Computed values

DFT-PBEsol run on Pb₃S₂Br₂ in C2/m, monoclinic (remark: without LO-TO splitting) finished: highest-frequency Γ mode without LO–TO splitting = 233 1/cm
rVV10 run on 1T-titanium diselenide in P3̄m1, trigonal, Hf incorporated on the Ti sublattice, 11.1% Hf finished: DOS near EF (about ±0.4 eV) = 0.376 states/eV per atom
DFT-PBEsol run on LaYIn₆ in P6̄m2, hexagonal, neutral Y-on-In antisite (site 2 of 2), 24-atom cell finished: DOS near EF (about ±0.4 eV) = 0.475 states/eV per atom
DFT-r2SCAN run on (010)-oriented Al₃BNP₃ surface in Cm, monoclinic, 8.7 Å film finished: E_vac − E_VBM = 5.36 eV
DFT-r2SCAN run on SrRhGa6 in P4/mmm, neutral Ga vacancy (9-fold site), 32-atom cell finished: DOS near EF (about ±0.4 eV) = 0.355 states/eV per atom
DFT-r2SCAN run on CuZn₃InS₅ in P1, triclinic, Si incorporated on the In sublattice (site 1 of 2), 1 in 4 finished: cell spin magnetic moment = 1 μB, largest on-site spin moment = 0.247 μB
MS-PBEl run on YHOS in P2₁/m, monoclinic finished: volume per atom = 15.9 Å³ per atom
optPBE-vdW run on (110)-oriented Co₂PtCu₂ surface in Immm, orthorhombic, 6.3 Å film finished: net spin moment = 0.71 μB/atom
MACE-MPA-0 (machine-learned potential) run on (110)-oriented Zr₄MnRh₃ surface in P4/mmm, tetragonal, 9.1 Å film finished: surface energy γ = 1.54 J/m²
DFT-r2SCAN run on LaScNi₁₀ in Pmmm, orthorhombic finished: unit-cell edge length a = 3.932 Å, b-axis lattice constant = 4.817 Å, unit cell dimension c = 8.396 Å
DFT-r2SCAN run on MgCu₂O₃ in Pmmn, orthorhombic finished: unit-cell edge length a = 4.023 Å, b-axis lattice constant = 9.345 Å, unit cell dimension c = 3.177 Å [lab value: a = 4, b = 9.35, c = 3.19 Å (diffraction, on the paper's own axes)]
DFT-r2SCAN run on Hf4S in P2/c, (001) surface, 5.7 Å film finished: calculated energy band gap = 0.00 eV
PET-OMat-S (machine-learned potential) run on Sc3SiSe2 in C2/c, (010) surface, 5.7 Å film finished: surface energy γ = 1.40 J/m²
DFT-r2SCAN run on InAl₂BN₄ in P4̄2m, tetragonal, Sc incorporated on the In sublattice, 1 in 8 finished: unit-cell edge length a = 4.379 Å, unit cell dimension c = 4.267 Å, avg. dopant–NN distance (4 neighbors) = 2.026 Å, change in average atomic volume = -0.180 %
DD-RSH-CAM run on NaZnP in P63/mmc, Al substituting for Zn, 1 in 8 (remark: doubtful: a missing or small moment may come from starting with too little spin, or none) finished: calculated largest Eg near the Fermi energy = 1.201 eV, cell spin magnetic moment = 0.000 μB, largest on-site spin moment = 0.000 μB
rVV10 run on U4CoPt3Sn2 in Amm2 (remark: doubtful: the cell and its end members may not have kept one structure) finished: excess enthalpy over a mechanical mixture of P4/mbm U₂Co₂Sn and P4/mbm U₂Pt₂Sn = 9.082 meV per atom
DFT-r2SCAN run on PbGe₅Se₆ in P6̄2m, hexagonal (remark: doubtful: the cell and its end members may not have kept one structure) finished: excess enthalpy over a mechanical mixture of P63/mmc PbSe and P63/mmc GeSe = 13.57 meV per atom
DFT-HSE06 run on BaLaRu2Ge2 in P4mm, Pt substituting for Ru, 1 in 8 finished: ΔE_sub = -0.71 eV
DFT-PBEsol run on (112̄0)-oriented RbLi₂YCl₆ surface in R3̄, rhombohedral, 13.0 Å film finished: surface energy γ = 0.24 J/m²
DFT-PBEsol run on Ca2PdAu, (110) film, about 10 Å thick, with Ba for the outermost Ca finished: average nearest-neighbor distance = 2.998 Å, separation of the outermost nuclei along the surface normal = 8.484 Å, distance from a substituted site to the nearest host atom in the film = 3.158 Å
DFT-PBEsol run on KNaTa₂O₆ in Amm2, orthorhombic, neutral Na-on-K antisite, 40-atom cell, from the pure elements finished: formation enthalpy = 0.29 eV
DFT-PBEsol run on (110)-oriented Zr₅Fe₄Co surface in P4/mmm, tetragonal, 6.6 Å film finished: largest on-site spin moment = 1.421 μB
DFT-HSE06 run on Ti2Ga5 in P4/mbm, neutral Ga-on-Ti antisite, 42-atom cell, Ga-rich (remark: doubtful: it includes the strain energy of another functional's geometry) finished: formation enthalpy = 0.19 eV
DFT-HSE06 run on Mg₃RhCu₂In₃, (10-10) film, about 13 Å thick (on the ordered crystal's own axes) finished: calculated energy band gap = 0.00 eV
DFT-PBEsol run on ZrPdAg in P4/nmm, tetragonal, vanadium incorporated on the Zr sublattice, 1 in 8 finished: DOS near EF (about ±0.4 eV) = 0.587 states/eV per atom
r2SCAN+D3(BJ) run on AlSCl in P3m1, trigonal, sheet, 3 layers finished: cleavage energy = 0.37 J/m²
mBEEF run on MgLaSi₂ in I4₁/amd, tetragonal finished: DOS near EF (about ±0.4 eV) = 0.245 states/eV per atom
DFT-r2SCAN run on Zr₂SeTe₃, Nb incorporated on the Zr sublattice (next to 6 Te) in a sheet, 1 in 12 finished: calculated E_LUMO − E_HOMO = 0.000 eV
r2SCAN+rVV10+SOC run on ZrSi₂C₃ in Pmm2, orthorhombic, neutral C-on-Si antisite (site 3 of 3), 24-atom cell, from the pure elements finished: formation enthalpy = 5.26 eV
DFT-r2SCAN run on Rh₂PdCu₉ in P4/mmm, tetragonal, Au incorporated on the Cu sublattice (site 3 of 4), 1 in 36 finished: ΔE_sub = 0.20 eV
DFT-HSE06 run on (100)-oriented In₃P₂As surface in Pmn2₁, orthorhombic, 10.5 Å film finished: electron affinity χ = 3.87 eV
DFT-r2SCAN run on Mg₃ScPt₁₂ in P4/mmm, tetragonal, neutral Sc-on-Mg antisite (site 1 of 2), 32-atom cell finished: DOS near EF (about ±0.4 eV) = 0.707 states/eV per atom